Computed values

NaGe3SbTe5 (R3m) by r2SCAN+rVV10 => bulk modulus 39 GPa
LaRhPt2 (R-3m) by r2SCAN => bulk modulus 170 GPa
HfMn6GaGe5 (P-6m2) by r2SCAN => bulk modulus 144 GPa
Sr3Ga4 (Immm, #71) by r2SCAN => bulk modulus 37 GPa
delafossite CuFeO2 (R-3m) by r2SCAN => bulk modulus 160 GPa [measured: bulk modulus = 148 GPa (powder, high-pressure X-ray diffraction)]
NaPd3InSn (P3m1, #156) by r2SCAN => bulk modulus 88 GPa
ScCoSn (Pnma, #62) by r2SCAN => bulk modulus 88 GPa
cubic perovskite BaMoO3 (Pm-3m) by PBEsol => bulk modulus 198 GPa
CaLaAlO4 (I4mm, #107) by LDA => bulk modulus 180 GPa
ErTa2N4 (Cmcm, #63) by r2SCAN => bulk modulus 275 GPa
In2SiS3 (P-1, #2) by r2SCAN+rVV10 => bulk modulus 19 GPa
Pb4GeTe5 (R-3m, #166) by r2SCAN+rVV10 => bulk modulus 46 GPa
Pr12Ni6Ge (Im-3) by r2SCAN => bulk modulus 47 GPa
niobium triselenide (P21/m, #11) by r2SCAN+rVV10 => bulk modulus 54 GPa
Cd5TeS4 (I-4m2, #119) by r2SCAN+rVV10 => bulk modulus 58 GPa
NaAlSe2 (I-42d, #122) by r2SCAN => bulk modulus 32 GPa